When tetragonal K2PdCl4 in P4/mmm, #123 is calculated with GGA-PBEsol, the cell volume per atom is 28.1 Å3/atom. Experiment gives K2PdCl4 (P4/mmm) a volume of 28.77 Å³/atom (diffraction).